First-principles data

cubic aluminum antimonide by LDA -> volume 28.5 Å³ per atom [measured: volume = 28.86 Å³/atom (diffraction)]
Sb4S3Te3 (space group C2/m), at 3 GPa by r2SCAN+rVV10 -> volume 27.2 Å³ per atom
Ga4Sn3Pb (space group I-42m) by PBEsol -> volume 23.2 Å³ per atom
Ta5Ge3 (space group I4/mcm), +1% biaxial strain in the (001) plane by r2SCAN -> volume 16.7 Å³ per atom
Li2Nb4O11 (space group C2/m) by PBEsol -> volume 13.7 Å³ per atom
Mn5Ge3 (space group P63/mcm) by PET-OMat-S (machine-learned potential) -> volume 13.7 Å³ per atom
Pb2SSe (space group R-3m) by PBEsol -> volume 27.0 Å³ per atom
InAgSe (space group P4/mmm), at 15 GPa by PBEsol+D3(BJ) -> volume 21.0 Å³ per atom
β-cristobalite silica (space group Fd-3m), -1% biaxial strain in the (110) plane by PBE -> volume 17.1 Å³ per atom [measured: unstrained SiO2 (Fd-3m): volume = 15.04 Å³/atom (diffraction)]
layered hexagonal scandium nitride by LAK -> volume 13.8 Å³ per atom [measured: ScN (Fm-3m): volume = 10.94 Å³/atom (diffraction)]
ferruccite (NaBF4) (space group Cmcm) by MACE-MPA-0 (machine-learned potential) -> volume 12.8 Å³ per atom [measured: volume = 12.11 Å³/atom (diffraction)]
LiBiSe3 (space group R-3c) by PET-OMAD-S (machine-learned potential) -> volume 24.0 Å³ per atom
CO2 (carbon dioxide) (space group C2/c) by PBE -> volume 7.9 Å³ per atom [measured: CO2 (Pa-3): volume = 14.82 Å³/atom (150 K, diffraction)]
GeSi3O8 (space group P2/m), +1% uniaxial strain along [100] by PET-MAD-S 1.6 (machine-learned potential) -> volume 8.2 Å³ per atom
TlAlNP (space group R3m) by PET-OMAD-S (machine-learned potential) -> volume 17.1 Å³ per atom
hexagonal tungsten mononitride (space group P-6m2), +0.5% uniaxial strain along [1-100] by PBEsol -> volume 10.1 Å³ per atom [measured: unstrained WN (P-6m2): volume = 10.23 Å³/atom (diffraction)]
Zn4InScO7 (space group P63/mmc) by PBE -> volume 12.9 Å³ per atom
Sc2Ge2Te5 (space group P-3m1) by rev-vdW-DF2 -> volume 28.5 Å³ per atom
TiWRu3Ni3 (space group Pmm2), +4.5% biaxial strain in the (100) plane by PET-OMat-S (machine-learned potential) -> volume 13.5 Å³ per atom
BaPbTi2O6 (space group P4/mmm), +2% biaxial strain in the (110) plane by PBEsol -> volume 12.7 Å³ per atom
Pt2SSe3 (space group P3m1) by LDA -> volume 18.5 Å³ per atom
Li2O (space group Fm-3m), +0.8% biaxial strain in the (111) plane by r2SCAN -> volume 8.3 Å³ per atom [measured: unstrained Li2O (Fm-3m): volume = 8.26 Å³/atom (diffraction)]
NdNi3C (space group Pm-3m), at 1.5 GPa by PBEsol -> volume 12.4 Å³ per atom
cubic strontium hafnate (space group Pm-3m) by PBE -> volume 14.2 Å³ per atom